- NiCo3GeSi3 (space group R3), at 7.5 GPa: MACE-MPA-0 (machine-learned potential) atomic volume 10.9 A^3/atom
- TiSn₃S₄Se₄ (space group #12): DFT-PBEsol atomic volume 23.8 A^3/atom
- CdZnSe2 (space group Cm), -2.4% biaxial strain in the (001) plane, other dimensions held: DFT-PBEsol harmonic average of the effective mass of holes over crystal directions 0.219 m_0, average in-plane normal stress (+ tensile, − compressive) -3.344 GPa
- Pb₂Pd (space group #139): rev-vdW-DF2 atomic volume 24.5 A^3/atom [experimental value: Pb2Pd (I4/mcm): volume = 22.95 Å³/atom (diffraction)]
- Li₂La₂Si₃O₁₀ (space group #139): mBJ harmonic average of the effective mass of holes over crystal directions 1.201 m_0
- GeSiO₄ (space group #14), +0.5% uniaxial strain along [100]: rigid-ion Morse (force field) atomic volume 8.9 A^3/atom
- beta-stannous selenide (space group #63), -0.75% biaxial strain in the (010) plane: LAK calculated minimum direct energy gap 0.785 eV [experimental value: unstrained SnSe (orthorhombic, Pnma): smallest direct gap = 1.2 eV (300 K)]
- SrMnNi₂Au₂ (space group #62): DFT-PBE formation enthalpy -0.17 eV atom⁻¹
- rock-salt BaSe (space group Fm-3m), at 1 GPa: DFT-r2SCAN cell length a 6.618 Å, density 4.957 g/cm3, nearest-neighbor distance averaged over all atoms 3.309 Å, shortest bond length from Ba to its first coordination sphere 3.309 Å, longest Ba–neighbour distance in the first coordination sphere 3.309 Å, dilatation ΔV/V -2.430 % [experimental value: BaSe (cubic, Fm-3m) at ambient pressure: a = 6.6 Å (298 K), density = 5.02 g/cm³ (298 K)]
- KNaNiF₄ (space group #42): DFT-r2SCAN longest K–neighbour distance in the first coordination sphere 2.797 Å
- ZrSi₃O₈ (space group #65): r2SCAN+rVV10 calculated bandgap energy 3.52 eV
- cubic perovskite BaRuO3 (space group Pm-3m), on the lattice of SrRuO3: DFT-r2SCAN magnetic moment per atom 0.44 μ_B/atom [experimental value: unstrained BaRuO3 (3C cubic perovskite, Pm-3m): saturation moment per atom = 0.16 μB]
- In₂GaAlO₆ (space group #8): HSE06@PBE calculated minimum direct energy gap 3.507 eV
- AlGaPN (space group #6): MACE-MPA-0 (machine-learned potential) atomic volume 15.3 A^3/atom
- Mn₂FeNi₉ (space group #65), +2% biaxial strain in the (001) plane: MEAM (force field) atomic volume 11.5 A^3/atom
- NiPd (space group #187): PBE+D2 (remark: doubtful) mean magnitude of the group velocity on the Fermi surface 1.987 10⁵ m/s
- ScGaO₃ (space group #161), -3% uniaxial strain along [0001]: DFT-PBE calculated minimum direct energy gap 4.054 eV
- LaScTa₂Se₈ (space group #8): DFT-PBE harmonic average of the effective mass of holes over crystal directions 2.435 m_0
- CaLa2HfZn4 (space group R-3m), +2% uniaxial strain along [0001], other dimensions held: MACE-MPA-0 (machine-learned potential) energy difference ΔE with respect to the unstrained lattice 2.538 meV atom⁻¹, longitudinal stress in uniaxial tension (+) or compression (−) 1.660 GPa
- InAlPSb (space group #115): GW (G₀W₀@PBEsol) calculated bandgap energy 0.59 eV
- WC-type niobium(III) nitride (space group #187): DFT-r2SCAN (remark: doubtful: it includes the strain energy of another functional's geometry) ΔE relative to the B1 phase -231.4 meV atom⁻¹
- SnGeSb4Te8 (space group P2/m), -1.5% uniaxial strain along [100]: rev-vdW-DF2 longest Sb–neighbour distance in the first coordination sphere 3.226 Å, avg. transverse strain ε_T 0.508 %
- InAgSi₂O₆ (space group #121), at 8 GPa: SevenNet-l3i5+D3(BJ) (machine-learned potential) atomic volume 8.9 A^3/atom
- Na₂MgZnAs₂ (space group #115), +2% biaxial strain in the (001) plane: PET-MAD-S 1.6 (machine-learned potential) (remark: without LO-TO splitting) highest optical phonon frequency at Γ 305 1/cm